First-principles data

With GGA-PBE, we obtain for the (11-20) surface of θ-TaN (P-6m2) (10.2 Å film) (remark: doubtful: it includes the strain energy of another functional's geometry) a surface energy of 3.28 J/m².

Calculations on a (110) slab of rocksalt lanthanum monoselenide (10.6 Å film) with GGA-PBE yield a density of states within about 0.2 eV of the Fermi level of 0.649 states/eV per atom.

Calculations on chromium(III) telluride (R$\bar{3}$, rhombohedral) with LAK yield a net moment of 1.21 μB per atom. Experimentally, Cr2Te3 (P-31c) has a net moment of 0.8 μB/atom (from magnetisation measurements).

With GGA-PBE, we obtain for Sb$_3$As$_4$P (R3m, rhombohedral) (remark: doubtful: it includes the strain energy of another functional's geometry) an energy of formation of 0.06 eV per atom.

Calculations on In$_{\mathrm{Ag}}$ in AlAg (R$\bar{3}$m, rhombohedral) (1 in 16) with PET-OMat-S (machine-learned potential) yield a substitution energy of 0.52 eV.

With r²SCAN, we obtain for Cl$_{\mathrm{Se}}$ (site 4 of 5) in Pt$_3$SSe$_5$ (P3m1, trigonal) (5% Cl) a density of states within about 0.4 eV of the Fermi level of 0.250 states/eV per atom.

Calculations on a (010) slab of AlIn$_2$As$_2$Sb (Imm2, orthorhombic) (4.3 Å film) with GGA-PBE yield an electron affinity of 3.48 eV.

With PBE+D3(BJ), we obtain for 3R-molybdenum disulfide a volume of 17.2 Å³ per atom. In the lab, it shows a volume of 17.73 Å³/atom (diffraction).

With rev-vdW-DF2, we obtain for Pt$_2$ZrSe$_3$Te$_3$ (Cm, monoclinic) a density of states within about 0.2 eV of the Fermi level of 0.271 states/eV per atom.

With r²SCAN, we obtain for Zr$_{\mathrm{Bi}}$ (site 2 of 2) in a sheet of InBi$_2$SbS$_2$Te$_4$ (1 in 4) (remark: doubtful) an ionization potential of 4.96 eV.

With GGA-PBEsol, we obtain for diamond cubic silicon a calculated band gap of 0.47 eV. In experiments on it, the band gap is 1.17 eV (0 K).

Calculations on the (101) surface of tetragonal BaFe2As2 (I4/mmm) (7.6 Å film) with r²SCAN+rVV10 (remark: doubtful) yield a work function of 3.23 eV. When BaFe2As2 (122-type iron arsenide, I4/mmm) is measured, the work function is 1.8 eV ((001) face, photoemission spectroscopy).

Calculations on a (11$\bar{2}$0) slab of ordered Cd$_{0.5}$Zn$_{0.5}$Se (P3m1, trigonal) (12.4 Å film) with GGA-PBE yield an ionization potential of 5.68 eV.

Calculations on GaCuSeTe (Cc, monoclinic) with GGA-PBE yield an energy of formation of -0.38 eV per atom.

With r²SCAN, we obtain for the (100) surface of HfNiGe2 (Pmn21) (7.8 Å film) a work function of 4.22 eV.

Calculations on a (100) slab of HInO$_2$ (Pmn2$_1$, orthorhombic) (8.1 Å film) with PBE0@PBE yield a calculated band gap of 4.10 eV. Experiment gives HInO2 (Pmn21) an optical gap of 3.7 eV (at an unstated temperature, by diffuse reflectance, on a powder).

Calculations on Ga$_2$Al$_2$CaO$_7$ (P$\bar{1}$, triclinic) with MACE-MPA-0+D3(BJ) (machine-learned potential) yield a bulk modulus of 105 GPa.

Calculations on a (11$\bar{2}$0) slab of CaGeSi (R3m, rhombohedral) (3.9 Å film) with r²SCAN (remark: doubtful) yield an electron affinity of 2.85 eV.

With GGA-PBE, we obtain for a (100) slab of TiZrN (Pmn2$_1$, orthorhombic) (6.4 Å film) a mean distance to the nearest neighbour of 2.045 Å, a distance between the film's outermost nuclei of 4.717 Å and a shortest distance between two atoms of 1.919 Å.

With revPBE, we obtain for a (001) slab of rocksalt hafnium nitride (Fm$\bar{3}$m, cubic) (6.8 Å film) a density of states within about 0.2 eV of the Fermi level of 0.338 states/eV per atom.

Calculations on Ga$_2$In$_3$P$_3$As$_2$ (Imm2, orthorhombic) with DFT-LDA yield a calculated widest gap near the Fermi level of 0.362 eV and a calculated gap between filled and empty levels of 0.362 eV.

Calculations on Cd$_{\mathrm{Al}}$ in AlZn$_2$Zr (P4/mmm, tetragonal) (25% Cd) with GGA-PBEsol yield a density of states within about 0.4 eV of the Fermi level of 0.413 states/eV per atom.

Calculations on a neutral Ge vacancy in GeSi3 (P3m1) (under -1.5% of biaxial strain in the (0001) plane, 36-atom cell, Si-rich) with GGA-PBE yield a defect formation energy of 2.97 eV.

Calculations on a (010) slab of BiSn$_3$Ni$_3$ (Cm, monoclinic) (10.2 Å film) with MACE-MPA-0 (machine-learned potential) yield a surface energy of 0.87 J/m².

Calculations on a (110) slab of alpha-tin monosulfide (3.8 Å film) with HSEsol yield an ionization potential of 5.74 eV. In experiments on SnS (Pnma), the ionisation energy is 4.71 eV (single crystal, 300 K, XPS).

With GGA-PBE, we obtain for Al$_{\mathrm{Zn}}$ in ZnCdSeTe (R3m, rhombohedral) (25% Al) a calculated gap between filled and empty levels of 0.000 eV.

With r²SCAN, we obtain for O$_{\mathrm{N}}$ in MoTiN$_2$ (P$\bar{6}$m2, hexagonal) (1 in 18) a density of states within about 0.4 eV of the Fermi level of 0.281 states/eV per atom.

With GGA-PBEsol, we obtain for a (100) slab of AgLi$_4$Cl$_5$ (I4/mmm, tetragonal) (5.6 Å film) an electron affinity of 2.80 eV.

With r²SCAN, we obtain for a (010) slab of InGa$_2$P$_2$As (Imm2, orthorhombic) (6.0 Å film) an ionization potential of 5.29 eV.

With PBE+D4, we obtain for a (11$\bar{2}$0) slab of AuNaTe (P6$_3$/mmc, hexagonal) (4.7 Å film) an ionization potential of 3.50 eV.

Calculations on a 2D sheet of CdI2-type hafnium disulfide (1 layer) with GGA-PBEsol yield an ionization potential of 6.33 eV.

Calculations on Te substituting for As in SrAuAs (Cmcm) (under +3% of biaxial strain in the (10-10) plane (on the ordered crystal's own axes), 1 in 8) with PBEsol+D3(BJ) yield a calculated gap between filled and empty levels of 0.000 eV.